| formula | space group | case | experimental value | method | remark | result |
|---|---|---|---|---|---|---|
| AlH6KRu | No. 149 | - | - | TASK | doubtful | hole mass (harmonic mean over directions) 7.389 m_e |
| α-Sr2VO4 | I4/mmm | -0.75% biaxial strain in the (001) plane | - | r²SCAN | - | net moment 0.14 μB/atom |
| InN2Y3 | No. 194 | at a pressure of 8 GPa | - | GGA-PBEsol | - | calculated band gap 0.00 eV |
| F6NbTi | No. 225 | - | - | MS0 | doubtful | volume 16.4 Å³/atom |
| CO2 (carbon dioxide) | No. 60 | at a pressure of 4.5 GPa | CO2 (alpha-CO2 (cubic), Pa-3): highest zone-centre phonon = 2344 cm⁻¹ (film, 65 K, infrared transmission spectroscopy) | r2SCAN+D3(BJ) | without LO-TO splitting | top optical phonon 2425 cm-1 |
| Cu2LaO4 | No. 88 | - | - | r²SCAN | - | net moment 0.14 μB/atom |
| IrLiSnTi | No. 216 | - | - | PET-OMat-S (machine-learned potential) | without LO-TO splitting | top optical phonon 386 cm-1 |
| IrLiSiZr | No. 216 | - | - | GGA-PBEsol | - | mean electron mass 0.44 m_e |
| AlB2-type plutonium diboride | - | +3% uniaxial strain parallel to [0001] | - | v2-sregTM | not the ground state | density of states within about 0.2 eV of the Fermi level 1.077 states/eV per atom; mean Fermi velocity 1.975 10⁵ m/s; spin polarisation near the Fermi level 63.47 %; largest spin moment on one atom 3.940 μB |
| Ba3FeO6Sb2 | No. 164 | - | - | GGA-PBEsol | - | volume 16.7 Å³/atom |
| S2Se2TiV | No. 164 | - | - | LDA | - | density of states within about 0.2 eV of the Fermi level 0.571 states/eV per atom; largest spin moment on one atom 0.000 μB; spin polarisation near the Fermi level 3.62 % |
| AsGaIn4Sb4 | No. 44 | -0.8% equibiaxial strain in (001) | - | GGA-PBEsol | - | volume 31.9 Å³/atom |
| Cd2Hg2S2SeTe | No. 1 | - | - | GGA-PBEsol | - | volume 28.2 Å³/atom |
| MnSn2Te4 | No. 12 | magnetic configuration: parallel | - | N12-SX | - | largest spin moment on one atom 3.819 μB |
| N4RuW3 | No. 42 | - | - | SevenNet-l3i5 (machine-learned potential) | - | lowest optical phonon at the zone centre (negative if imaginary) -105.3 cm⁻¹ |
| C2CrN2Nb3 | No. 156 | cell parameters taken from Nb3MoC2N2 | - | GGA-PBEsol | - | density of states within about 0.2 eV of the Fermi level 0.541 states/eV per atom |